DFT results

r2SCAN gives ordered Mg0.25Zn0.75O in P3m1 (+4.5% uniaxial strain along [0001]) a calculated Eg (direct) of 1.580 eV. As measured, Mg0.25Zn0.75O (alloy, P63mc) has a band gap of 3.83 eV (film, optical absorption).

mBJ gives ordered Cd0.75Zn0.25S in P3m1 (-2.4% biaxial strain in the (0001) plane) a calculated Eg (direct) of 2.739 eV.

GW (G0W0 from PBE) predicts that alpha-Li2O has a calculated Eg (direct) of 7.845 eV.

r2SCAN+rVV10 gives TiMoSTe3 in P3m1 (remark: doubtful: the gap is so narrow that the bands may be crossed or inverted) a calculated Eg (direct) of 0.344 eV.

PBE predicts that Y3Sc2InN6 in P2/m (+0.75% uniaxial strain along [100]) has a calculated Eg (direct) of 0.603 eV.

HSE06@PBE predicts that ordered InGa0.5Al0.5S3 in Cm has a calculated Eg (direct) of 2.573 eV.

PBEsol0 predicts that In3AlN4 in P3m1 has a calculated Eg (direct) of 1.928 eV.

HSE06@PBE predicts that K2SbNbO6 in P4/mmm (-2.4% biaxial strain in the (001) plane) has a calculated Eg (direct) of 3.422 eV.

LDA predicts that ordered W0.5Mo0.5Se2 in P-3m1 (+3% biaxial strain in the (0001) plane) has a calculated Eg (direct) of 1.008 eV. When unstrained W0.5Mo0.5Se2 (alloy, P63/mmc) is measured, the smallest direct gap is 1.56 eV (optical absorption at room temperature).

HSE06@PBE gives Mg5ZnO6 in P2/m (-1.2% uniaxial strain along [001]) a calculated Eg (direct) of 5.481 eV.

rev-vdW-DF2 predicts that Lu4AlNbO10 in Cc has a calculated Eg (direct) of 3.453 eV.

PBEsol predicts that Sr2ZrHfO6 in Amm2 (started as Amm2) has a calculated Eg (direct) of 3.890 eV.

PBEsol predicts that Ge5SiN8 in I-4 (+2.25% shear strain between [100] and [001]) has a calculated Eg (direct) of 1.960 eV.

HSE03 predicts that CuAu-type CuInS2 (-1% uniaxial strain along [100]) has a calculated Eg (direct) of 0.973 eV. In experiments on unstrained CuInS2 (chalcopyrite, I-42d), the band gap is 1.53 eV (single crystal, 300 K, spectroscopic ellipsometry).

LDA predicts that ordered LiTa0.5Nb0.5O3 in C2 has a calculated Eg (direct) of 3.803 eV.

PBEsol gives CuCoTiO4 in Imma a calculated Eg (direct) of 0.526 eV.